Calculated properties

B27 TiSi
functional: r²SCAN
V/N: 14.7 Å³ per atom

KCu3S2 (C2/m, no. 12)
functional: GGA-PBEsol
conduction-band effective mass: 0.23 mₑ

SnWO4 (I41md), (110) surface, 9.5 Å film
functional: GGA-PBEsol
remark: doubtful: the cell isn't fully relaxed
EA: 4.38 eV

Bi2SeTe2 (R3m, no. 160), free-standing 2D crystal, N = 2 layers
functional: HSE
remark: doubtful
EA: 5.07 eV

columbite TiO2 (001) surface, 7.3 Å thick film
functional: LDA
valence band maximum below the vacuum level: 6.98 eV
measured: TiO2 (P42/mnm): ionisation energy 7.36 eV (single crystal, (001) face, photoelectron spectroscopy)

Sr2PbMgNb2O9 (P-3m1, no. 164)
functional: PW91
remark: doubtful
conduction-band effective mass: 0.74 mₑ

Cd3SSe2 (Cm, no. 8), neutral V_{Cd} center (site 4 of 6), 36 atoms per supercell
functional: r²SCAN
mean outward relaxation of the nearest neighbours around the defect: -0.142 Å
largest displacement magnitude among host-lattice atoms: 0.229 Å

ordered TaAs0.75P0.25 (C2, no. 5), neutral V_{Ta} center (site 2 of 3), 32-site supercell, all Δμ = 0 relative to the elemental phases
functional: GGA-PBEsol
remark: doubtful: it includes the strain energy of another functional's geometry
formation energy: 3.50 eV

half-Heusler TiPtGe (F-43m), (110) surface, 4.2 Å film
functional: GGA-PBE
remark: doubtful: it includes the strain energy of another functional's geometry
specific surface energy: 1.78 J m⁻²

ordered WS0.5Se1.5 (P2/m, no. 10), free-standing 2D crystal, N = 2 layers
functional: HSE06@PBE
EA: 3.62 eV

CdZnSeTe (R3m)
functional: r²SCAN
V/N: 28.7 Å³ per atom

ordered ZnS0.5Se0.5 (11-20) surface (R3m, no. 160), 7.9 Å thick film
functional: GGA-PBE
specific surface energy: 0.32 J m⁻²